Computed values

InCl2I [C2/m] by HSE06+D3 → volume 39 Å³/atom
La2Ta3NbIr4 [C222] by DFT (r2SCAN) → volume 21 Å³/atom
LaSF (lanthanum fluoride sulfide) [P-6m2] by DFT-LDA → volume 19 Å³/atom; vs lab value: LaSF (P4/nmm): volume 18.96 Å³/atom (diffraction)
VPdSi2 [P4/mmm] by PET-OMAD-S (machine-learned potential) → volume 13 Å³/atom
La2OSe2 [Ibam] by DFT (r2SCAN) → volume 24 Å³/atom
TiNi2 [Cmcm], under uniaxial strain of +2% in the [010] direction by MEAM (force field) (remark: doubtful: it relaxed to a cell whose proportions differ from the given one's by over 8%) → volume 13 Å³/atom
PdCu4In [Cmmm] by PET-OMat-S (machine-learned potential) → volume 14 Å³/atom
Pb2CdSe3 [C2/m] by SevenNet-0 (machine-learned potential) → volume 28 Å³/atom
InGa5P5Sb [P3m1], +2.4% (0001) biaxial strain by optB88-vdW → volume 24 Å³/atom
CsHF [C2/m] by SOGGA → volume 22 Å³/atom
V2B [I4/mcm] by DFT (PBEsol) → volume 10 Å³/atom
CsPdI3 [C2/m] by DFT-LDA → volume 39 Å³/atom
NaGaSe2 [P-3m1] by PET-OMat-S (machine-learned potential) → volume 22 Å³/atom
BaPt2As [I-42d] by HISS → volume 28 Å³/atom
MgHf3N4 [Pm-3m] by WC → volume 11 Å³/atom
AlScIn2N4 [Cmmm] by r²SCAN+D3(BJ)-ATM+SOC → volume 11 Å³/atom